Simulation summary

- AsScSeTe2 in #160: LDA (remark: without LO-TO splitting) highest phonon wavenumber at q = 0 (without LO–TO splitting) 259 1/cm
- Tl2InBr3 in #65: PET-MAD-S 1.6 (machine-learned potential) (remark: without LO-TO splitting) highest phonon wavenumber at q = 0 (without LO–TO splitting) 76 1/cm
- NaRuO2 in #166, -1.5% uniaxial strain along [0001]: PET-OMat-S+D3(BJ) (machine-learned potential) (remark: without LO-TO splitting) highest phonon wavenumber at q = 0 (without LO–TO splitting) 498 1/cm
- HgZnTe2 in P3m1: SevenNet-0 (machine-learned potential) (remark: without LO-TO splitting) highest phonon wavenumber at q = 0 (without LO–TO splitting) 143 1/cm
- Al4AsSb3 in #160: PET-OMat-S+D3(BJ) (machine-learned potential) (remark: without LO-TO splitting) highest phonon wavenumber at q = 0 (without LO–TO splitting) 363 1/cm
- MgPd6Au in #123: PET-OMAD-S (machine-learned potential) (remark: without LO-TO splitting) highest phonon wavenumber at q = 0 (without LO–TO splitting) 264 1/cm
- RuCo2PdSi8 in #47: GGA-PBEsol (remark: without LO-TO splitting) highest phonon wavenumber at q = 0 (without LO–TO splitting) 395 1/cm
- LaB6 in Pm-3m: GGA-PBE (remark: without LO-TO splitting) highest phonon wavenumber at q = 0 (without LO–TO splitting) 1254 1/cm [experimental value: highest zone-centre phonon = 1234 cm⁻¹ (powder, Raman scattering)]
- B2 RhAl in #221: revPBE (remark: without LO-TO splitting) highest phonon wavenumber at q = 0 (without LO–TO splitting) 277 1/cm
- WC-type WN, -1.6% uniaxial strain along [1-100]: GGA-PBE (remark: without LO-TO splitting) highest phonon wavenumber at q = 0 (without LO–TO splitting) 460 1/cm
- GaSb, -1.5% uniaxial strain along [111]: PET-OMAD-S (machine-learned potential) (remark: without LO-TO splitting) highest phonon wavenumber at q = 0 (without LO–TO splitting) 219 1/cm [experimental value: unstrained GaSb (zinc blende, F-43m): highest zone-centre phonon = 225.6 cm⁻¹ (Raman scattering)]
- TiSi in #65, +2.25% biaxial strain in the (001) plane: RPBE (remark: without LO-TO splitting) highest phonon wavenumber at q = 0 (without LO–TO splitting) 339 1/cm
- HfTi3Si3Ge in #6: PET-OMAD-S (machine-learned potential) (remark: without LO-TO splitting) highest phonon wavenumber at q = 0 (without LO–TO splitting) 439 1/cm
- SnSi3 in #160, +3% uniaxial strain along [0001], other dimensions held: GGA-PBEsol (remark: without LO-TO splitting) highest phonon wavenumber at q = 0 (without LO–TO splitting) 437 1/cm
- HgZnSTe in #156: Stillinger-Weber (force field) (remark: without LO-TO splitting) highest phonon wavenumber at q = 0 (without LO–TO splitting) 400 1/cm
- CrFeZnGa in #99: SevenNet-0 (machine-learned potential) (remark: without LO-TO splitting) highest phonon wavenumber at q = 0 (without LO–TO splitting) 196 1/cm